Simulation summary

Formula	Space group	System	lab value	Theory	Remark	Result
Sc3In5	Cmmm, orthorhombic	V_In^0 (site 3 of 3), 32-atom cell	-	r2SCAN+SOC	-	average DOS within approximately ±0.4 eV of the Fermi level 0.611 states/eV per atom
tungsten dioxide (1 1 1) surface	Fm-3m, cubic	14.1 Å film	WO2 (P21/c): work function 4.95 eV	r2SCAN	-	electron work function 3.49 eV
Y6GaTe5	C2/m, monoclinic	-	-	LDA	doubtful: it includes the strain energy of another functional's geometry	formation enthalpy -1.36 eV/atom
Pt3Cu2 (10-10) surface	P-3m1, trigonal	9.4 Å film	-	r2SCAN	-	average DOS within approximately ±0.2 eV of the Fermi level 0.853 states/eV per atom
V2W5 (0 0 1) surface	C2/m, monoclinic	13.7 Å film	-	HISS	-	average DOS within approximately ±0.2 eV of the Fermi level 0.491 states/eV per atom
MoMn2B4	Immm	(100) surface, 4.5 Å film	-	PBEsol	-	electron work function 4.99 eV
In4Ga3P3As4	Cm, monoclinic	-	-	LC-ωPBE	-	calculated width of the largest electronic gap close to EF 5.423 eV; calculated energy of the lowest unoccupied state relative to the highest occupied state 5.423 eV
YH2Cl	P6/mmm	(11-20) surface, 3.8 Å film	-	HSE06	-	calculated Eg (direct) 4.040 eV
Zr6CoAs2	P31m, trigonal	V_As^0, 27-atom cell	-	r2SCAN+rVV10	-	average DOS within approximately ±0.4 eV of the Fermi level 0.907 states/eV per atom
CePdAl3	I4mm	(100) surface, 6.4 Å film	-	HSE06	doubtful: it includes the strain energy of another functional's geometry	specific surface energy 1.52 J/m²
CaMgSn2P4O16	C2/m, monoclinic	-	-	PBEsol+D3(BJ)	doubtful	hole effective mass (harmonic mean over directions) 2.118 m_0
Sc3InAl3N7	Cm, monoclinic	Mg_Sc (site 3 of 3), 1 in 9	-	r2SCAN	-	ΔE_sub 3.28 eV
ordered HgSe0.5Te0.5 (1 0 0) surface	Pmn21, orthorhombic	4.5 Å film	-	PBEsol	-	calculated electronic band gap 1.22 eV
BaZrO3	I4/mcm	-	BaZrO3 (Pm-3m): volume 14.73 Å³/atom (diffraction)	HSE06	-	atomic volume 14.7 Å³/atom
CoAl2	P4/mmm, tetragonal	Ge_Al, 1 in 16	-	HSE06	-	ΔE_sub 0.66 eV
RbO2I	Cmcm, orthorhombic	-	-	HSE06	-	a 6.549 angstrom; lattice parameter b 6.558 angstrom; c lattice constant 8.318 angstrom; calculated density 4.543 g/cm^3; nearest-neighbor distance averaged over all atoms 2.154 angstrom; avg. distance from I to its 2 NNs 1.863 angstrom
ZnMoN2 (11-20) surface	P63/mmc, hexagonal	5.8 Å film	-	PBEsol	-	specific surface energy 2.70 J/m²
NpAl4	Imma, orthorhombic	In_Al (11-fold site), 6.25% In	-	PBEsol	not the ground state	a 4.436 angstrom; lattice parameter b 6.061 angstrom; c lattice constant 13.84 angstrom; average distance from the dopant site to its 11 nearest neighbors 2.960 angstrom; relative change in volume per atom 2.120 %
ordered Hf0.5Ti2.5NbN4	I4/mmm, tetragonal	V_N^0 (next to 1 Hf, 2 Nb and 3 Ti), 32-atom cell	-	N12	-	average DOS within approximately ±0.4 eV of the Fermi level 0.478 states/eV per atom
MgCd3Hg4Te8	Pm	Pb substituting for Hg (site 1 of 4), 1 in 8	-	PET-MAD-S 1.6 (machine-learned potential)	-	ΔE_sub 0.03 eV
TaAg3Pt5	Imm2, orthorhombic	-	-	PET-OMAD-S (machine-learned potential)	-	θD from elastic constants 264.5 K
ZnV2O4	I41/amd, tetragonal	Cd_V, 1 in 8	-	PBEsol	not the ground state	ΔE_sub 2.78 eV
Ag3Sn (0001) surface	P63/mmc, hexagonal	9.5 Å film	bulk Ag3Sn (Pmmn): band gap 0 eV (a metal, no gap)	HSE06	-	calculated electronic band gap 0.00 eV
Ti5V3O16	P1	-	-	HSE06	doubtful: it includes the strain energy of another functional's geometry	ΔH_mix relative to TiO2 (Pbca) and VO2 (Pbca) 6.627 meV per atom